DFT results

CsRb$_2$KS$_2$ (P$\bar{4}$m2); SevenNet-l3i5+D3(BJ) (machine-learned potential); V/N: 38.8 A^3/atom
B1 cadmium selenide, +1.2% biaxial strain in the (110) plane; HSE06; V/N: 23.3 A^3/atom [experiment: unstrained CdSe (P63mc): volume = 28.05 Å³/atom (diffraction)]
ScHfN2 (R-3m); HSE06; V/N: 11.4 A^3/atom
Pb<sub>2</sub>SiGe<sub>2</sub> (Cm); r2SCAN; V/N: 28.8 A^3/atom
ZnCdTl<sub>2</sub>F<sub>6</sub> (P4/mmm), +1.2% biaxial strain in the (001) plane; r²SCAN+SOC; V/N: 15.9 A^3/atom
HgLiRbSe<sub>2</sub> (I-4m2); HSE06; V/N: 27.5 A^3/atom
TiSi<sub>4</sub>C<sub>5</sub> (Cm); PBEsol; V/N: 10.8 A^3/atom
WTiCN (I4<sub>1</sub>md); PET-OMat-S (machine-learned potential); V/N: 10.2 A^3/atom
B2 TiRu (Pm-3m); r2SCAN; V/N: 14.4 A^3/atom [experiment: volume = 14.42 Å³/atom (diffraction)]
SnPbSSe (P2/m); LDA; V/N: 25.1 A^3/atom
MoCl<sub>6</sub> (P-31m), at 2 GPa; rVV10; V/N: 22.6 A^3/atom
Ta2NbCN2 (Pm); r2SCAN; V/N: 11.7 A^3/atom
TaTi<sub>3</sub>Se<sub>6</sub>Te<sub>2</sub> (P2/m); r²SCAN+rVV10; V/N: 23.4 A^3/atom
RbCsSe (F-43m); MS1; V/N: 48.3 A^3/atom
Li2Hg2PSb (R3m), -1.5% uniaxial strain along [1-100]; PET-MAD-S 1.6 (machine-learned potential); V/N: 21.9 A^3/atom
Ge2Si (Imm2), -3% uniaxial strain along [001]; PET-OMat-S (machine-learned potential); V/N: 22.2 A^3/atom
PtZn<sub>3</sub>Ti<sub>8</sub> (C2/m); PBEsol; V/N: 15.6 A^3/atom
Bi<sub>2</sub>Mg<sub>2</sub>Ca (P-3m1); PET-OMAD-S+D3(BJ) (machine-learned potential); V/N: 27.9 A^3/atom [experiment: volume = 29.76 Å³/atom (diffraction)]
Rh<sub>7</sub>W (Fm-3m); OFR2; V/N: 13.8 A^3/atom
ZnAuNiY (R3m); HSE06; V/N: 18.4 A^3/atom
Nb4VCrC2N4 (Cm), +3% biaxial strain in the (100) plane; r²SCAN+SOC; V/N: 10.7 A^3/atom
MnPd2Pb (Fm-3m), -1.2% biaxial strain in the (001) plane; PBEsol; V/N: 16.6 A^3/atom
ordered Zn<sub>0.75</sub>Cd<sub>0.25</sub> (R-3m); PBEsol; V/N: 16.2 A^3/atom
In<sub>2</sub>Sc<sub>4</sub>CN (P-3m1); mBEEF; V/N: 17.9 A^3/atom